Simulation summary

HfBe in Cmcm / PBE / shear modulus 68 GPa / Young's modulus 171 GPa
KTa(BO₃)₂ in R3̄m, no. 166 / r2SCAN / shear modulus 37 GPa / Young's modulus 95 GPa
Y₄Ru₅Ir₃B₈ (yttrium ruthenium iridium boride) in C2, no. 5 / PBE / shear modulus 53.5 GPa / Young's modulus 147 GPa
Be in P63/mmc, no spin / PBE / shear modulus 151 GPa / Young's modulus 321 GPa [experiment: Be (hcp, P63/mmc): shear modulus 145 GPa (polycrystal, 298 K, hot extruded from powder, textured, torsion test), Young's modulus 290 GPa (298 K)]
intermetallic Ta₃Ga₂ in P4/mbm, no. 127 / r2SCAN / shear modulus 120 GPa / Young's modulus 300 GPa
Ti₂CN in P6₃/mmc, no. 194 / r2SCAN / shear modulus 187 GPa / Young's modulus 457 GPa [experiment: Ti2CN (alloy, Fm-3m): Young's modulus 430 GPa (sound velocity)]
MnCoP8 in C2 / r2SCAN+rVV10 / shear modulus 118.9 GPa / Young's modulus 280 GPa
2-MnP4 in P-1 / r2SCAN+rVV10 / shear modulus 126.6 GPa / Young's modulus 296 GPa